rutile WO2 (space group P4_2/mnm) / TPSS / density of states within about 0.2 eV of the Fermi level: 0.268 states/eV per atom
orthorhombic Pb2AsTaO6 (space group Amm2), same cell size and shape as Pb2SbTaO6 / DFT (LDA) / electron effective mass: 0.59 electron masses
Co2NiSi6 (space group P-3m1) / DFT-PBEsol / lattice constant a: 3.782 Å / lattice constant c: 9.213 Å / density: 5.021 g/cm³ / mean distance to the nearest neighbour: 2.289 Å
tetragonal VNb2Ti2N5 (space group I4mm), (100) plane strained biaxially by +2%, remaining dimensions unchanged / SCAN / density of states within about 0.2 eV of the Fermi level: 0.515 states/eV per atom
rhombohedral ordered Hf0.5Zr0.5C (space group R-3m) / DFT-PBEsol / volume: 12.5 Å³ per atom
trigonal In3P2Sb (space group P3m1) / PET-OMat-S (machine-learned potential) / shear modulus (Hill average): 23.43 GPa / Young's modulus (Hill average): 60.09 GPa / elastic constant C11: 74.96 GPa / elastic constant C12: 30.03 GPa / elastic constant C13: 28.18 GPa / elastic constant C33: 92.31 GPa
cubic AlCu (space group Pm-3m) / DFT-r2SCAN / density of states within about 0.2 eV of the Fermi level: 0.289 states/eV per atom / mean Fermi velocity: 9.040 10⁵ m/s
SrHgPBr (space group Pmm2), +2% uniaxial strain along [010] / PBE+D3(BJ) (remark: doubtful) / static dielectric constant: 13.0
monoclinic In3PAsBi (space group Pm), ε_biax = +1.6% in the (001) plane / DFT-PBEsol / theoretical band gap: 0.00 eV
monoclinic TiTaV2C4 (space group P2/c) / DFT-PBE / shortest distance from V to its first shell of neighbours: 2.084 Å / longest distance from V to its first shell of neighbours: 2.145 Å
kyanite (Al2SiO5) (space group P-1) / DFT-r2SCAN / electron effective mass: 0.42 electron masses
tetragonal NbFeCa2O6 (space group P4/mmm) / DFT-r2SCAN / magnetic moment: 0.44 μB per atom
hexagonal-diamond Ge (space group P6_3/mmc), ε_biax = -1.2% in the (0001) plane / DFT-PBEsol / strain normal to the (0001) plane: 0.437 %
orthorhombic Ni3Fe (space group Cmmm), same cell size and shape as PdNi3 / DFT-PBEsol / magnetic moment: 1.19 μB per atom; vs measured: unstrained Ni3Fe (Pm-3m): saturation moment per atom 1.183 μB (magnetic induction)
LaRu2Ge2 (space group I4/mmm) / DFT-PBEsol / lowest optical phonon at the zone centre (negative if imaginary): 104.8 cm⁻¹
ceria (CeO2), ε_biax = -0.5% in the (001) plane / DFT-PBEsol (remark: without LO-TO splitting) / highest zone-center phonon: 444 cm⁻¹; vs measured: unstrained CeO2 (cubic fluorite, Fm-3m): highest zone-centre phonon 464 cm⁻¹ (ceramic, 300 K, Raman scattering)
AlCNi3 (space group Pm-3m) / MACE-MPA-0 (machine-learned potential) / shear modulus (Hill average): 67.19 GPa / Young's modulus (Hill average): 179.8 GPa / elastic constant C11: 333.6 GPa / elastic constant C12: 110.9 GPa / elastic constant C44: 47.33 GPa / Poisson's ratio (Hill average): 0.338
rhombohedral GaBP2 (space group R3m) / MACE-MPA-0 (machine-learned potential) (remark: without LO-TO splitting) / highest zone-center phonon: 550 cm⁻¹
cubic PbTiO3 (space group Pm-3m) / DFT-HSE06 / theoretical band gap: 2.75 eV
cubic Ga4ZnCdO8 (space group F-43m), ε_biax = -3.6% in the (110) plane / DFT-PBEsol / electron effective mass: 0.23 electron masses
monoclinic AlAuI4 (space group C2/m), P = 3 GPa / PBE+D3(BJ) / theoretical band gap: 0.83 eV
wurtzite GaAs (space group P63mc), -0.75% biaxial strain in the (0001) plane / GFN1-xTB (tight binding) (remark: without LO-TO splitting) / highest zone-center phonon: 223 cm⁻¹; vs measured: GaAs (P63mc): highest zone-centre phonon 267 cm⁻¹ (nanostructure, Raman scattering at room temperature)
W2SeTe3 (space group P-3m1), at 1 GPa / HSE06@PBE (remark: doubtful: the step to a band edge, which was taken from another method's bands, may not hold here) / theoretical band gap: 0.86 eV
tetragonal PbZrBa2O6 (space group P4/mmm), +2% axial strain in the [001] direction / DFT-r2SCAN (remark: doubtful) / hole mass (harmonic mean over directions): 0.863 m_e
monoclinic AlSc2YN4 (space group Cm), ε_biax = +1% in the (001) plane / SevenNet-l3i5 (machine-learned potential) / volume: 12.0 Å³ per atom
monoclinic Hg3S2Te (space group C2), (100) plane strained biaxially by +3.6%, remaining dimensions unchanged / DFT-HSE06 / theoretical smallest direct gap: 1.396 eV
rhombohedral NiCoSi4 (space group R-3m), +0.75% axial strain in the [11-20] direction / GFN1-xTB (tight binding) / energy relative to the unstrained cell: 0.244 meV/atom / uniaxial stress, positive in tension: 0.697 GPa
orthorhombic Zn3CaO4 (space group Amm2), ε_biax = +2% in the (010) plane / DFT (LDA) / theoretical smallest direct gap: 1.001 eV
orthorhombic HfGeO4 (space group Pmn2_1), ε_biax = +0.8% in the (001) plane / DFT-PBEsol / volume: 17.8 Å³ per atom; vs measured: unstrained HfGeO4 (I41/a): volume 10.34 Å³/atom (diffraction)
orthorhombic ordered Mn3Ga0.5Al0.5 (space group Cmmm), ε_biax = +2.4% in the (001) plane / PET-OMat-S (machine-learned potential) / volume: 12.8 Å³ per atom
InN, uniaxial [0001] strain of -1.5%, laterally clamped / DFT-PBEsol / mean distance to the nearest neighbour: 2.144 Å / shortest distance from N to its first shell of neighbours: 2.144 Å / longest distance from N to its first shell of neighbours: 2.149 Å
NbW3 (space group P2/m) / DFT-PBEsol / volume: 16.1 Å³ per atom